Computed values

PET-MAD-S 1.6 (machine-learned potential) run on zirconium nickel tin half-Heusler, -2% biaxial strain parallel to (001) finished: volume = 18.5 Å³/atom [measured: unstrained ZrNiSn (F-43m): volume 19.04 Å³/atom (diffraction)]
EAM (force field) run on PdNi2 (P-3m1) finished: volume = 12.5 Å³/atom
MACE-MPA-0 (machine-learned potential) run on CdIn4As4Te (R3m) finished: volume = 31.0 Å³/atom
DFT-r2SCAN run on ordered W0.5Mo0.5O3 (Amm2), +3% uniaxial strain parallel to [010] finished: volume = 14.3 Å³/atom
PET-OMat-S (machine-learned potential) run on MnNiAl (P63/mmc), +1% uniaxial strain parallel to [1-100] finished: volume = 12.6 Å³/atom
PET-MAD-S 1.6 (machine-learned potential) run on ordered W0.75Mo0.25N (Pmm2) finished: volume = 10.1 Å³/atom
DFT-PBE run on CsCl-type nickel monoaluminide, +0.8% biaxial strain parallel to (111) finished: volume = 12.3 Å³/atom [measured: unstrained NiAl (Pm-3m): volume 11.96 Å³/atom (diffraction)]
PET-MAD-S 1.6 (machine-learned potential) run on MgHfHg6 (P-6m2), -1.5% uniaxial strain parallel to [0001] finished: volume = 21.5 Å³/atom
DFT-PBE run on RhAl3 (Pm-3m), -2% uniaxial strain along [111] finished: volume = 14.4 Å³/atom
WC run on CePtGa3 (I-4m2) finished: volume = 18.6 Å³/atom
DFT-PBEsol run on NbCo6Ge6 (P6/mmm) finished: volume = 12.5 Å³/atom
DFT-PBE run on Mg6SnZnSe8 (C2/m), -2% biaxial strain parallel to (001) finished: volume = 21.1 Å³/atom
DFT-PBE run on Hf2GeSiO8 (I-4), -3% biaxial strain in the (110) plane finished: volume = 9.9 Å³/atom
PET-OMat-S (machine-learned potential) run on B2 ErZn, +1% uniaxial strain parallel to [110] finished: volume = 22.2 Å³/atom
DFT-PBEsol run on ordered Sn0.5Ge0.5O2 (Pmn21), +1% uniaxial strain parallel to [100] finished: volume = 10.8 Å³/atom
rev-vdW-DF2 run on BaO (P4/nmm) (remark: doubtful) finished: volume = 20.7 Å³/atom